Crystal, Symmetry, System, Functional, Result, measured
CuAu-ordered GaAs0.5P0.5, No. 115, -, r2SCAN, crystal density 4.75 g cm⁻³; energy above the convex hull of competing phases 8 meV/atom; cohesive energy 3.47 eV per atom, -
HfZr5N6, No. 12, compare: mixture, RPBE against the same mixture relaxed again, E_RPBE(compound) − E_RPBE(competing-phase mixture) 13 meV/atom, -
Y2Mg3Zn3, R3m, -, r²SCAN with the coupling to phonons, "r2SCAN electronic specific heat coefficient γ, including any spin-orbit correction 8.61 mJ/(mol K²)", -
α-Zn2V2O7, C2/c, -, strained cells' stresses (r²SCAN), longitudinal modulus used as AMSET input 104 GPa, -
perovskite HoGaO3, -, -, r2SCAN, bulk modulus 206 GPa, -
Ta7Mo5, Cmmm, (041) surface, r2SCAN, surface energy per unit area 3.02 J m⁻², -
scheelite-type yttrium orthoarsenate, -, -, Boltzmann equation in r²SCAN, "r2SCAN BTE coherent share of κ_lat at room temperature 2.48 %; highest-to-lowest directional ratio of lattice thermal conductivity κl at room temperature obtained by solving the BTE with r2SCAN force constants 1.47; κ_lat along the lowest-conductivity axis (T = 300 K, r²SCAN) 8.85 W/mK; mean ratio of phonon line width to phonon frequency at room temperature (DFT-BTE, r2SCAN) 1.07 %; Tr(κL)/3 at room temperature from DFT (r2SCAN) and the Boltzmann transport equation 11.60 W/mK", -
cadmium metagermanate, No. 15, -, HSE06, theoretical band gap 3.26 eV, -
Mg5Pd2, P63/mmc, -, r2SCAN, ΔHf -0.47 eV per atom, "formation enthalpy -328 kJ/mol, or -0.485 eV/atom (Mg5Pd2 intermetallic, 298 K, solution calorimetry in liquid Al)"
spinel CuCrTiS4, No. 74, -, r2SCAN, average volume per atom 17.5 A^3/atom, -
tetragonal cupric chromite, No. 141, -, HSE06, ε(0) 14.1, -
Bi2Se2S, Pnma, -, r²SCAN+rVV10, ΔHf -0.44 eV per atom, -
Hg3BeSe4, No. 121, -, G0W0@r²SCAN (with r²SCAN's spin-orbit coupling added), theoretical Eg^dir (G0W0+SOC) 0.65 eV; theoretical G₀W₀+SOC gap difference Eg(direct) − Eg(fundamental) 0.00 eV, -
Li4Sn, No. 166, -, PBEsol, ρ(300 K) 30.2 μΩ cm, -
ZnGeAsP, No. 24, (013) face, r2SCAN, surface energy per unit area 0.82 J m⁻², -
TiZnAl2, No. 123, -, r2SCAN, bulk modulus 117 GPa, -